## Ta4Mo (R-3m)
r²SCAN results
calculated bandgap: 0.00 eV

## monoclinic Sc3HfZr2P6 (C2/m)
HSE06 results
calculated bandgap: 0.00 eV

## tetragonal ordered In0.4Ga0.4Al0.2As (I-4m2), biaxially strained by +1.6% in the (001) plane
vdW-DF3-opt1 results
calculated bandgap: 0.00 eV

## hexagonal sodium yttrium oxide (P6_3/mmc)
r²SCAN results
calculated bandgap: 4.65 eV

## monoclinic ZnIn2Te2Se2 (C2)
HSE06 results
calculated bandgap: 1.49 eV

## monoclinic HfZr2S6 (C2/m)
GGA-PBEsol results
calculated bandgap: 0.78 eV

## trigonal Rb2LiAlF6 (P-3m1), biaxially strained by -2% in the (11-20) plane
DD-PBE0+SOC results
calculated bandgap: 13.24 eV

## tetragonal Ti4Nb3MoN4 (I4mm)
AM05 results
calculated bandgap: 0.00 eV

## orthorhombic CsAuS (Cmcm)
HSE06 results
calculated bandgap: 2.78 eV

## vacancy-ordered double perovskite cesium hexachloroplatinate (Fm-3m)
TPSS results
calculated bandgap: 2.27 eV
observed: optical gap 2.16 eV (powder)

## triclinic ordered GeAl1.5Ga0.5O4 (P1)
r²SCAN results
calculated bandgap: 4.35 eV

## monoclinic AgBi3O6 (P2/m)
r²SCAN results
calculated bandgap: 0.79 eV

## monoclinic ordered ZnTe0.5Se0.5 (Cm), biaxially strained by +0.8% in the (001) plane
DD-RSH-CAM+SOC results
calculated bandgap: 2.33 eV
observed: unstrained ZnTe0.5Se0.5 (alloy, F-43m): band gap 2.12 eV

## tetragonal ordered Ba0.25Sr0.75NiSi (I4mm), biaxially strained by +0.75% in the (100) plane
r²SCAN+SOC results
calculated bandgap: 0.00 eV

## cubic MnCo2Sn (Fm-3m), +1.5% axial strain in the [110] direction
PBEsol+DMFT results
calculated bandgap: 0.00 eV

## tetragonal Sr2CaMg3 (P4/mmm)
HSE06 results
calculated bandgap: 0.00 eV

## LiAcPH (P4/nmm)
DD-r²SCANH results
calculated bandgap: 1.46 eV

## hexagonal silver aluminum sulfide (P6_3/mmc)
evGW@r²SCAN results
calculated bandgap: 3.05 eV
observed: AgAlS2 (chalcopyrite, I-42d): band gap 3.13 eV

## rhombohedral ordered In0.6Al0.4P0.2As0.8 (R3m)
AM05 results
calculated bandgap: 0.46 eV

## orthorhombic LaCo4Al (Cmmm)
r²SCAN results
calculated bandgap: 0.00 eV

## trigonal In2GaAsSb2 (P3m1)
HSE06 results
calculated bandgap: 0.00 eV

## D03 Mg3Y
r²SCAN results
calculated bandgap: 0.00 eV

## tetragonal B2NP (I-42d)
M06-SX results
calculated bandgap: 3.39 eV

## tetragonal Hf4CoMg (P4/mmm)
GGA-PBEsol results
calculated bandgap: 0.00 eV

## AlB2-type ZrB2 (P6/mmm), -0.8% uniaxial strain along [1-100]
HSE06 results
calculated bandgap: 0.00 eV

## IrPtAl2 (Cmmm)
HSEsol results
calculated bandgap: 0.00 eV

## monoclinic ordered Cu2CdSi0.5Ge0.5S4 (Pm)
HISS results
calculated bandgap: 2.65 eV

## CsNa2As (Fm-3m)
PBE0 results
calculated bandgap: 1.80 eV

## tetragonal Co2PtNi (I4/mmm), biaxially strained by -2% in the (100) plane
GGA-PBEsol results
calculated bandgap: 0.00 eV

## rhombohedral ordered Zn0.25Cd0.75Te (R3m)
revTPSS results
calculated bandgap: 0.86 eV

## rhombohedral AlRhF6 (R-3), -3% axial strain in the [1-100] direction
B3PW91 results
calculated bandgap: 4.55 eV

## orthorhombic In3BP3Sb (Amm2)
r²SCAN+D3(BJ) results
calculated bandgap: 0.61 eV